DFT results

tetragonal KRu₂Sb₂ in I4/mmm, #139 was studied in r2SCAN+rVV10, where its V/N equals 23.4 Å³/atom. Within r2SCAN+U+rVV10, rhombohedral NaFe(CO₃)(SeO₃) in R3, #146 is found to have a K_0 of 70 GPa. Be9Zn3As4Te6 in C222 (gap: HSE06, wavelength: 589, thickness: 500) was studied in r²SCAN, where its calculated Kane energy at the minimum direct band gap equals 0.03 eV. Within r²SCAN, triclinic Zn₃(BO₃)₂ in P1̄, #2 is found to have a ΔH_f of -2.08 eV per atom. trigonal In₆Zr₉N₁₃ in P3̄m1, #164 was studied in r²SCAN, where its K_0 equals 118 GPa. Within the study of adsorption in HSE06 (starting from r2SCAN's structures), the (100) surface of Ga4Al2O9 in C2/m (remark: at this coverage) is found to have a DFT-HSE06 adsorption energy of atomic hydrogen of 1.73 eV. Within r²SCAN, tetragonal Ti₄Al₂Bi in P4/nmm, #129 is found to have a crystal density of 6.02 g/cc, an atomization energy per atom of 4.37 eV per atom and a total DOS at the Fermi energy of 0.663 per eV per atom. tetragonal PaCoC in P4₂/mmc, #131 was studied in r²SCAN, where its crystal density equals 11.05 g/cc, its atomization energy per atom equals 6.48 eV per atom and its total DOS at the Fermi energy equals 0.741 per eV per atom. In experiments on V2O5 (Pmmn), the formation enthalpy is -370.6 kcal/mol, or -2.296 eV/atom (298.15 K). Within r2SCAN+D4, V2O5 in C2/m is found to have a ΔH_f of -2.46 eV per atom. trigonal MgGe₂Te₂ in P3̄m1, #164 was studied in r2SCAN+rVV10, where its calculated bandgap equals 0.00 eV. Within r²SCAN, the (112) surface of TaZn2Ga in I4/mmm is found to have a γ_surf of 1.44 J/m2. cubic Th₂₆N₂₇ in Fm3̄m, #225 was studied in r²SCAN, where its ΔH_f equals -1.69 eV per atom. Within HSE06, Ruddlesden–Popper SrNd₂Al₂O₇ (remark: without spin-orbit coupling) is found to have a minimum vertical separation between the two lowest conduction bands near the CBM (HSE06, up to 5 eV) of 1.59 eV. Within r2SCAN+rVV10, tetragonal BaLaYSnOS in P4/mmm, #123 is found to have a γ (most stable face and termination) of 0.52 J/m2 and an electron work function for the energetically most favorable surface orientation and termination of 1.91 eV. tetragonal Ir₂Zn₂B in P4/mbm, #127 (face: (0 0 1)) was studied in PBEsol, with faces that a learned potential relaxed and DFT didn't, where its formation energy of a 5 nm nanoparticle from MLIP-relaxed slabs (no DFT relaxation) equals -0.009 eV per atom. The (110) surface of BaAgAl3 in I4mm was studied in r²SCAN, where its γ_surf equals 0.85 J/m2. GaAlSe3 in P31c (scheme: MBD-FI, parts: layers) was studied in HSE06+TS (on r2SCAN+rVV10's structures), where its exfoliation energy from HSE06 with the Tkatchenko–Scheffler correction equals 23.6 meV/Å^2. Within r²SCAN, cristobalite-like BPO₄ is found to have a ΔH_f of -2.48 eV per atom. α-MnC₂O₄·2H₂O was studied in r2SCAN+U+rVV10, where its ΔH_f equals -1.32 eV per atom. In experiments on RbZn4As3 (P4/mmm), the band gap is 0.58 eV (polycrystal, Arrhenius fit of intrinsic resistivity above 595 K). Within HSE06, tetragonal RbZn₄As₃ in P4/mmm, #123 is found to have a calculated bandgap of 0.72 eV. Within r2SCAN+rVV10, tetragonal Hf₂O₃Se in P4/nmm, #129 is found to have a ΔH_f of -3.21 eV per atom. Within r2SCAN+rVV10, monoclinic Al₂Te₂Se(101̄) surface in Cc, #9 (atoms: as cut) is found to have an ionization potential (semilocal DFT) of 5.79 eV and an E_vac − E_CBM (semilocal DFT) of 3.34 eV. Tm15Co20Ni13 in F-43m was studied in r²SCAN, where its ΔH_f equals -0.27 eV per atom. tetragonal HfNi₂Pt(212) surface in P4/mmm, #123 (no spin) was studied in r²SCAN, where its electron work function equals 4.31 eV.